Simulation summary

We ran HSE06 on Li3ErBi2 in P-3m1 and found that its theoretical band gap E_g is 0.00 eV.
We ran PET-OMAD-S (machine-learned potential) on CaCdBi in I4/mmm (remark: without LO-TO splitting) and found that its highest Γ-point phonon frequency is 176 1/cm.
We ran r2SCAN on Hf2ZrWN4 in P3m1 and found that its volume is 11.3 Å^3/atom.
We ran PBEsol on ScSn2 in Cmcm and found that its volume is 22.8 Å^3/atom.
When Cs4BeSb2 in R-3m is calculated with LDA, the volume is 45.2 Å^3/atom.
We ran HSE12 on Fe3GaSb2 in P6/mmm and found that its volume is 18.7 Å^3/atom.
We ran DD-RSH-CAM+SOC on GaClBr2 in P1 and found that its theoretical band gap E_g is 5.04 eV.
When PbTiO3 (P4mm) is measured, the formation enthalpy is -2.468 eV/atom (single crystal, 298 K, Knudsen effusion mass spectrometry with DSC heat capacities). We ran r2SCAN on PbTiO3 in P21/m and found that its ΔH_f is -2.53 eV/atom.
We ran HSE06+D3(BJ) on Ti2Sn3S4Se6 in P3m1 (at the lattice parameters of Hf2Sn3S4Se6) and found that its theoretical band gap E_g is 0.48 eV.
When F (elemental fluorine) in Cmce (under an applied pressure of 2 GPa) is calculated with r²SCAN+D3(BJ) (remark: without LO-TO splitting), the highest Γ-point phonon frequency is 1016 1/cm.
We ran HSE06 on ZrTi3Ge2 in I4mm and found that its near-Fermi-level density of states (DOS, window half-width ≈ 0.2 eV) is 0.747 states/eV per atom.
We ran PET-OMat-S (machine-learned potential) on TiW4 in R-3m (remark: without LO-TO splitting) and found that its highest Γ-point phonon frequency is 277 1/cm.
When LuCuIn3 in I4mm is calculated with PBEsol, the wavenumber of the lowest-lying optical phonon at the Brillouin zone centre (negative if imaginary) is 40.00 1/cm.
We ran HSE06 on BaPbF6 (barium hexafluoroplumbate(IV)) in R-3 (shear strain of +4.5% between the [1-100] and [0001] directions) and found that its theoretical band gap E_g is 5.37 eV.
When delafossite PdCoO2 in R-3m (+1% uniaxial strain along [0001]) is calculated with PET-OMat-S (machine-learned potential), the strain-induced change in total energy is 1.470 meV atom⁻¹ and the tension-positive uniaxial stress is 4.494 GPa.
We ran rVV10 on Sn2PtS4Se2 in C2/m (-0.5% (100) biaxial strain) and found that its theoretical E_g^dir is 0.800 eV.
We ran PET-MAD-S 1.6 (machine-learned potential) on SbGa3Se4TeS in Cm and found that its ΔH_f is -0.49 eV/atom.
When CaNi2Zn2 in I4/mmm is calculated with AM05, the theoretical band gap E_g is 0.00 eV.
We ran r2SCAN on Cs2RbPF6 in Fm-3m (on the lattice of Cs2RbAsF6) and found that its wavenumber of the lowest-lying optical phonon at the Brillouin zone centre (negative if imaginary) is -216.1 1/cm, its ε_∞ (isotropic average) is 2.407, its directionally averaged long-wavelength refractive index is 1.551 and its birefringence Δn (n_e − n_o) is 0.000.
We ran PET-MAD-S 1.6 (machine-learned potential) on CaLaLiS3 in C2/m and found that its wavenumber of the lowest-lying optical phonon at the Brillouin zone centre (negative if imaginary) is 67.42 1/cm.
When Mg3Hg2ZnS6 in P3m1 is calculated with PET-OMAD-S (machine-learned potential) (remark: without LO-TO splitting), the highest Γ-point phonon frequency is 389 1/cm.
When CaCdHf2O6 in Imm2 is calculated with LDA, the theoretical band gap E_g is 2.76 eV.
When Ag2GeS2Te in Cmc21 is calculated with HISS, the theoretical band gap E_g is 1.98 eV.
When IrPt2Al2 in P-3m1 is calculated with vdW-DF3-opt1 (remark: without LO-TO splitting), the highest Γ-point phonon frequency is 357 1/cm.